Ru2PtNi in #12; MACE-MPA-0 (machine-learned potential); bulk modulus B 258 GPa
NaCl-type GaP; PET-OMat-S (machine-learned potential); bulk modulus B 93 GPa [expt.: GaP (F-43m): bulk modulus 88.7 GPa]
CsCl-type LiAg in #221; DFT-PBEsol; bulk modulus B 51 GPa
ZnTe; PET-MAD-S 1.6 (machine-learned potential); bulk modulus B 47 GPa [expt.: bulk modulus 50.9 GPa]
CoPd3Ni2 in Amm2; EAM (force field); bulk modulus B 161 GPa
ordered Hf0.5Zr0.5N in #8; SevenNet-l3i5 (machine-learned potential); bulk modulus B 252 GPa
ordered In0.5Sc0.5N in #115; PET-OMAD-S (machine-learned potential); bulk modulus B 136 GPa
BaCdOS in Cmcm; MACE-MPA-0 (machine-learned potential); bulk modulus B 56 GPa
PbSiGe2 in P-4m2; PET-OMat-S (machine-learned potential); bulk modulus B 48 GPa
SnWO5 in Pm; PET-OMat-S (machine-learned potential); bulk modulus B 116 GPa
wurtzite CdO; DFT-r2SCAN; bulk modulus B 101 GPa [expt.: CdO (monteponite, Fm-3m): bulk modulus 148 GPa (298 K, isothermal, K' fixed at 4)]
NaCrO2 in #12; DFT-r2SCAN; bulk modulus B 137 GPa